Ni5In2Si6O20 (P-1, no. 2) | r2SCAN+U | calculated band-gap energy: 3.69 eV
Cs4Cu2Fe4O9 (C2, no. 5) | r2SCAN meta-GGA | net magnetization: 0.00 μ_B/atom
malayaite (CaSnSiO5) | r2SCANh | calculated band-gap energy: 5.24 eV
CuBeP (F-43m, no. 216) | DD-r2SCANH with spin-orbit coupling | DD-r2SCANH minimum direct gap minus fundamental gap: 0.89 eV
RbNbO3 (P4mm) | r2SCAN+rVV10 | net magnetization: 0.00 μ_B/atom
MnFe2B (I-4) | r2SCAN meta-GGA | net magnetization: 1.92 μ_B/atom
YRhGa (Pnma) | DFT (PBE) | enthalpy of formation: -0.89 eV/atom
nickel manganite (NiMn2O4) (Imma, no. 74) | r2SCAN+rVV10 | calculated smallest valence-to-conduction band separation at the same k-point: 0.65 eV
wulfenite (lead molybdate), pH: 5 9, window: concentration | a Pourbaix diagram (r2SCAN, with tabulated energies of ions and oxides) | max. ΔG_pbx (pH 5 to 9, 0.6 to 1 V): 0.00 eV/atom | maximum fraction of atoms other than O and H dissolved or released as gas at pH 5 to 9 and 0.6 to 1 V: 0.0 % | volume ratio of oxygen-containing solid products to the parent phase at its least stable point within pH 5 to 9 and 0.6 to 1 V: 0.0 | log10(max. solubility in mol/kg) within the Pourbaix window of pH 5–9 and 0.6 to 1 V: -7.8
Lu2Hf4O11 (Cm, no. 8) | r2SCAN meta-GGA | ρ: 10.24 g/cc | energy relative to competing phases: 5 meV atom⁻¹ | crystal binding energy relative to isolated atoms: 7.67 eV/atom
TaNbC (P3m1, no. 156) | r2SCAN meta-GGA | enthalpy of formation: -0.64 eV/atom
K2LiCoH6 (Fm-3m) | HSE06 hybrid DFT | net magnetization: 0.00 μ_B/atom
Gd2Cr2C3 (C2/m, no. 12) | r2SCAN meta-GGA | volume: 13.8 Å^3/atom
BaOs2O6 (P-31m, no. 162) | r2SCAN meta-GGA | maximum magnetic moment on an individual atom: 0.47 μ_B | magnetization: 0.17 T
MgMn19O20 (I-4) | r2SCAN+U | ρ: 4.38 g/cc | energy relative to competing phases: 12 meV atom⁻¹
Zr5Pd2Au8Zn5 (I4/mmm) | DFT (PBE) | net magnetization: 0.00 μ_B/atom
Ir3InGaS2 (R-3m, no. 166) | r2SCAN meta-GGA | volume: 17.2 Å^3/atom
Zr2V3Fe (P63/mmc) | r2SCAN meta-GGA | calculated band-gap energy: 0.00 eV
potassium tetrafluoroborate (KBF4) (Ama2, no. 40) | DFT (PBE) | volume: 16.9 Å^3/atom [experimental value: KBF4 (Pnma): volume 11.61 Å³/atom (diffraction)]
ScGa5(BO3)6 (P-1, no. 2) | r2SCAN meta-GGA | calculated band-gap energy: 5.06 eV
(ClO2F)(ClF3) (P1, no. 1) | diffusion Monte Carlo on cohesion (with LDA's fixed nodes, against r2SCAN+rVV10) | DMC correction to the cohesive energy: -0.29 eV/atom
CaNi3P6 (P2/m, no. 10) | r2SCAN meta-GGA | enthalpy of formation: -0.52 eV/atom
NpPt2Si2 (I4/mmm, no. 139) | r2SCAN meta-GGA | maximum magnetic moment on an individual atom: 3.72 μ_B | magnetization: 0.00 T | spin polarization ratio at the Fermi energy (absolute value): 0.0 % | magnetic energy difference ΔE = E_other − EFM (lowest-energy other order): -160 meV per magnetic atom
LiScGe (P-62m, no. 189) | r2SCAN meta-GGA | ρ: 3.95 g/cc | energy relative to competing phases: -57 meV atom⁻¹ | crystal binding energy relative to isolated atoms: 3.90 eV/atom | DOS(EF): 0.08 per eV per atom
Fe3Ti5O12 (P1) | r2SCAN+U | maximum magnetic moment on an individual atom: 3.43 μ_B | magnetization: 0.55 T | magnetic energy difference ΔE = E_other − EFM (lowest-energy other order): -16 meV per magnetic atom
NaNpO3 (Im-3, no. 204) | r2SCAN meta-GGA | enthalpy of formation: -2.91 eV/atom
CsBi2BS5 (P2_1/m, no. 11) | HSE06 hybrid DFT | calculated smallest valence-to-conduction band separation at the same k-point: 2.08 eV
FeVF6 (R-3) | r2SCAN meta-GGA | ρ: 3.65 g/cc | energy relative to competing phases: -5 meV atom⁻¹ | crystal binding energy relative to isolated atoms: 4.78 eV/atom
ZrRuGe (Ima2, no. 46) | DFT (PBE) | net magnetization: 0.00 μ_B/atom
K2LiCu3S4 (C222) | r2SCAN meta-GGA | net magnetization: 0.00 μ_B/atom
ordered Na0.75Li1.25FeO3 (C2, no. 5) | r2SCAN+U | maximum magnetic moment on an individual atom: 3.96 μ_B | magnetization: 0.00 T | magnetic energy difference ΔE = E_other − EFM (lowest-energy other order): -5 meV per magnetic atom
CsCoO2 (Fdd2, no. 43), transition: Néel | r2SCAN linear response | mean-field Néel temperature T_N from linear-response theory: 1180 K | θCW (linear response): -1155 K | linear-response magnon bandwidth W: 187 meV | magnon velocity vm calculated by the linear-response method: 56.6 km s⁻¹